Task: estimate the PBEsol result for tetragonal K4PtNiH4 [P4/mmm] (uniaxial [110] strain of -2%) (remark: without LO-TO splitting).
Answer: highest zone-center phonon frequency 1983 cm-1

Q: What does LDA give for NiSi2 [Fm-3m] (+1% uniaxial strain along [111])?
A: The calculated band gap is 0.00 eV.

Task: estimate the LDA result for orthorhombic SnSrHf2O6 [Amm2].
Answer: calculated smallest direct gap 3.365 eV

Task: estimate the optB88-vdW result for tetragonal BaCaRu2O6 [I-42m] (in the SrCaRu2O6 lattice).
Answer: net magnetic moment 0.35 μB/atom

Q: What does LDA give for tetragonal CdSnO2 [P4mm] (remark: doubtful: it includes the strain energy of another functional's geometry)?
A: The formation energy is -1.18 eV/atom.

Task: estimate the PET-OMat-S (machine-learned potential) result for orthorhombic InGaAlSb3 [Pmm2].
Answer: formation energy -0.12 eV/atom

Task: estimate the TPSS result for tetragonal GeSiO4 [P-421m].
Answer: calculated band gap 2.79 eV

Task: estimate the PET-OMat-S (machine-learned potential) result for cubic ZrSi [Fm-3m] (in the ZrAs lattice).
Answer: shear modulus (Hill average) 38.87 GPa, Young's modulus (Hill average) 102.8 GPa, elastic constant C11 228.8 GPa, elastic constant C12 29.86 GPa and elastic constant C44 18.19 GPa

Task: estimate the rev-vdW-DF2 result for CdI2-type SnSe2 (ε_biax = -1.5% in the (0001) plane).
Answer: energy relative to the unstrained cell 3.940 meV/atom and mean in-plane stress, positive in tension -1.604 GPa

Q: What does PBE give for Fe6GaSb [P-6m2] (no spin)?
A: The volume is 12.0 Å³/atom.

Q: What does WC give for tetragonal Pb3S2Se [I4/mmm] (ε_biax = +1.6% in the (001) plane)?
A: The mean electron effective mass is 0.14 m_e.

Q: What does MACE-MPA-0 (machine-learned potential) give for Rh?
A: The longitudinal speed of sound in a polycrystal is 6.412 km/s, the transverse speed of sound in a polycrystal is 3.515 km/s and the elastic Debye temperature is 482.4 K.
When it is measured, the longitudinal speed of sound is 6190 m/s, the transverse speed of sound is 3.64 km/s (polycrystal) and the Debye temperature is 480 K (0 K).

Q: What does r²SCAN give for trigonal CrMoN2 [P3m1] (ε_biax = -1.5% in the (0001) plane)?
A: The density of states within about 0.2 eV of the Fermi level is 0.480 states/eV per atom.

Q: What does PBE give for orthorhombic Be3HgO4 [Amm2]?
A: The calculated band gap is 1.22 eV.

Task: estimate the PBEsol result for monoclinic Au3Pd5Sn8 [Pm] (in the Au3Cu5Sn8 lattice).
Answer: density of states within about 0.4 eV of the Fermi level 0.415 states/eV per atom

Task: estimate the r²SCAN result for orthorhombic BaSrTi2O6 [Amm2] (remark: without LO-TO splitting).
Answer: highest zone-center phonon frequency 722 cm-1

Q: What does PBE give for trigonal In5AlN6 [P3m1] (ε_biax = +1.5% in the (0001) plane)?
A: The lattice constant a is 3.550 Å, the lattice constant c is 16.90 Å, the density is 6.168 g/cm³, the mean distance to the nearest neighbour is 2.118 Å, the shortest distance from Al to its first shell of neighbours is 1.884 Å and the longest distance from Al to its first shell of neighbours is 2.106 Å.

Task: estimate the PBEsol result for monoclinic CdZn3O4 [Cm] (ε_biax = +1% in the (100) plane) (remark: doubtful: the gap is so narrow that the bands may be inverted).
Answer: mean electron effective mass 0.07 m_e

Q: What does PBE give for monoclinic Ba2Al4AsP3 [P21]?
A: The mean electron effective mass is 0.51 m_e.

Task: estimate the PBE+D3(BJ) result for β-BiI.
Answer: hole mass (harmonic mean over directions) 0.495 m_e

Q: What does rev-vdW-DF2 give for tetragonal SnZn3S4 [P4/mmm]?
A: The volume is 18.8 Å³/atom.

Q: What does MACE-MPA-0 (machine-learned potential) give for tetragonal LiNbO3 [P4mm] (+1.12% [001]/[110] shear strain)?
A: The energy relative to the unstrained cell is 0.097 meV/atom and the shear stress is 0.218 GPa.

Task: estimate the r²SCAN result for cubic LiTaRu2 [Fm-3m].
Answer: density of states within about 0.2 eV of the Fermi level 0.769 states/eV per atom, mean Fermi velocity 4.253 10⁵ m/s, shear modulus (Hill average) 69.46 GPa, Young's modulus (Hill average) 186.8 GPa, elastic constant C11 305.7 GPa and elastic constant C12 147.9 GPa

Q: What does PBE+SOC give for cubic SrSe [Fm-3m] (in the SrTe lattice)?
A: The calculated band gap is 2.14 eV.
Experiment gives unstrained SrSe (NaCl type, Fm-3m) an optical gap of 3.73 eV (300 K, absorption edge).

Task: estimate the optB88-vdW result for Pb8S3Se5 [Pm] (+1.6% biaxial strain in the (001) plane).
Answer: hole mass (harmonic mean over directions) 0.160 m_e

Task: estimate the HSEsol result for monoclinic GeSi2O6 [C2] (+3% (001) biaxial strain, out-of-plane dimension fixed).
Answer: calculated smallest direct gap 6.505 eV

Task: estimate the WC result for Rb4AgInH8 [Cmmm].
Answer: volume 22.0 Å³/atom

Task: estimate the r²SCAN result for monoclinic Se [C2/m] (pressurized to 3 GPa).
Answer: volume 21.8 Å³/atom
When Se (P21/c) at ambient pressure is measured, the volume is 29.81 Å³/atom (299 K, diffraction).

Q: What does LDA give for hexagonal SbTaBi2Br2 [P-6m2]?
A: The density of states within about 0.2 eV of the Fermi level is 0.486 states/eV per atom.

Q: What does MACE-MPA-0 (machine-learned potential) give for trigonal InGaNSb [P3m1] (ε_biax = -2% in the (0001) plane)?
A: The volume is 21.9 Å³/atom.

Q: What does LDA give for rhombohedral KLiBi2O6 [R32]?
A: The volume is 13.6 Å³/atom.

Q: What does MACE-MPA-0 (machine-learned potential) give for Al4P3As [Cm] (-2.4% uniaxial strain along [010])?
A: The volume is 21.0 Å³/atom.